We ran HSEsol on a sheet of monoclinic ordered Bi2S1.5Te1.5 (space group Cm) (2-layer) and found that its calculated direct gap Eg,dir is 0.698 eV. Experiment gives bulk Bi2S1.5Te1.5 (alloy, R-3m) a band gap of 0.2 eV (ARPES at 10-80 K). When the (0001) surface of corundum-type In2O3 (space group R-3c) (7.4 Å film) is calculated with HSE06@PBE, the calculated direct gap Eg,dir is 2.960 eV. Measurements on bulk In2O3 (cubic bixbyite, Ia-3) find a band gap of 2.9 eV. When the (100) surface of monoclinic ZrO2 (space group P21/c) (15.2 Å film) is calculated with PBE0@PBE, the calculated direct gap Eg,dir is 6.078 eV. Experimentally, bulk ZrO2 (monoclinic, P21/c) has a smallest direct gap of 5.3 eV (electron energy loss spectroscopy). When a sheet of 2H-cadmium iodide (space group P-3m1) (4-layer) is calculated with PBE, the calculated direct gap Eg,dir is 2.487 eV. Experiment gives CdI2 (P63mc) a smallest direct gap of 3.8 eV (at an unstated temperature, by optical reflectivity, on a single crystal). We ran HSE06@PBE on a sheet of AlOCl (space group Pmmn) (3 layers) and found that its calculated direct gap Eg,dir is 7.432 eV. When hexagonal CaCdAsBr (space group P-6m2) is calculated with HSE06, the calculated direct gap Eg,dir is 0.569 eV. When a sheet of Si2Ge2H is calculated with r2SCAN, the calculated direct gap Eg,dir is 0.934 eV. We ran r2SCAN+rVV10 on rhombohedral ordered Ga0.4Al0.6P0.8As0.2 (space group R3m) and found that its calculated direct gap Eg,dir is 1.902 eV. We ran PBEsol on layered lithium cobalt oxide (remark: doubtful) and found that its calculated direct gap Eg,dir is 1.136 eV. We ran HSE06@PBE on the (100) surface of stishovite (SiO2) (space group P42/mnm) (10.6 Å film) and found that its calculated direct gap Eg,dir is 6.520 eV. As measured, bulk SiO2 (P42/mnm) has an optical gap of 8.75 eV (single crystal, 290 K, optical absorption threshold). When the trigonal ordered In0.5Ga0.5AlO3 (10-10) surface (space group P-3m1) (11.0 Å slab) is calculated with HSE06@PBE, the calculated direct gap Eg,dir is 3.301 eV. When the rhombohedral CuYOS (11-20) surface (space group R3m) (11.4 Å slab) is calculated with HSEsol, the calculated direct gap Eg,dir is 2.591 eV. When the monoclinic BiGaO3 (001) surface (space group C2/m) (13.8 Å slab) is calculated with HSE06@PBE, the calculated direct gap Eg,dir is 3.238 eV. When a sheet of In4TeSe2S (space group Pm) (2 layers) is calculated with LAK, the calculated direct gap Eg,dir is 1.680 eV. When wurtzite magnesium sulfide is calculated with LAK, the calculated direct gap Eg,dir is 4.587 eV. When a (001) slab of monoclinic YNbO4 (yttrium niobate) (space group P2/c) (5.3 Å slab) is calculated with PBE, the calculated direct gap Eg,dir is 4.023 eV. As measured, bulk YNbO4 (monoclinic fergusonite, C2/c) has a band gap of 4.55 eV (powder, UV-vis diffuse reflectance). When a sheet of orthorhombic ordered GeS0.5Se0.5 (space group Pmc21) (2-layer) is calculated with vdW-DF-cx, the calculated direct gap Eg,dir is 1.278 eV. In the lab, bulk GeS0.5Se0.5 (alloy, Pnma) shows a smallest direct gap of 1.38 eV (polarised absorption and photoreflectance). We ran PBE+D3(BJ) on a sheet of tetragonal SiV2MoO10 (space group P-4) (2-layer) and found that its calculated direct gap Eg,dir is 1.794 eV. When a (001) slab of monoclinic LuNbO4 (lutetium niobate) (space group P2/c) (5.2 Å slab) is calculated with PBE, the calculated direct gap Eg,dir is 3.895 eV. When In6PN5 (space group P31m) is calculated with HSE06, the calculated direct gap Eg,dir is 0.624 eV. When a (001) slab of monoclinic ScAlO3 (scandium aluminate) (space group C2/m) (6.4 Å slab) is calculated with PBE, the calculated direct gap Eg,dir is 3.963 eV. We ran HSE06@PBE on the monoclinic ordered In0.75Al0.25P (010) surface (space group Cm) (8.3 Å slab) and found that its calculated direct gap Eg,dir is 2.125 eV. In experiments on In0.75Al0.25P (alloy, P63mc), the band gap is 2.05 eV (nanostructure, 300 K, cathodoluminescence). We ran HSE06@PBE on a sheet of monoclinic ordered Hf0.5Zr0.5S2 (space group C2/m) (layer number N = 1) and found that its calculated direct gap Eg,dir is 2.099 eV. When the trigonal ordered Mg0.25Cd0.25Zn0.5S (11-20) surface (space group P3m1) (9.8 Å slab) is calculated with HSE06@PBE, the calculated direct gap Eg,dir is 3.365 eV. When the trigonal ordered InAs0.5P0.5 (11-20) surface (space group P3m1) (6.3 Å slab) is calculated with r2SCAN+rVV10, the calculated direct gap Eg,dir is 1.614 eV. We ran r2SCAN on the rhombohedral ordered Ge0.75Si0.25 (11-20) surface (space group R3m) (7.9-Å-thick slab passivated with hydrogen) and found that its calculated direct gap Eg,dir is 1.429 eV. When the (11-20) surface of CdHgSTe (space group P3m1) (8.7 Å film) is calculated with RPBE, the calculated direct gap Eg,dir is 1.451 eV. We ran PBEsol+D3(BJ) on a sheet of rhombohedral Bi2Te3 (bismuth telluride) (space group R-3m) (layer number N = 1) and found that its calculated direct gap Eg,dir is 1.315 eV. When bulk Bi2Te3 (R-3m) is measured, the smallest direct gap is 0.18 eV. We ran PBEsol on CdS (space group P63/mmc) and found that its calculated direct gap Eg,dir is 0.595 eV. When CdS (hexagonal, P63mc) is measured, the band gap is 2.42 eV. We ran HSE06@PBE on monoclinic GeBiSbTe4 (space group P21/m) and found that its calculated direct gap Eg,dir is 0.669 eV. Experimentally, GeBiSbTe4 (trigonal, R-3m) has a band gap of 0.2 eV. When the monoclinic Te2As2S (010) surface (space group C2/m) (3.9 Å slab) is calculated with PBE, the calculated direct gap Eg,dir is 1.003 eV. We ran PBE0@PBE on the monoclinic GeSi2N4 (010) surface (space group P21/m) (5.9 Å slab) and found that its calculated direct gap Eg,dir is 3.627 eV.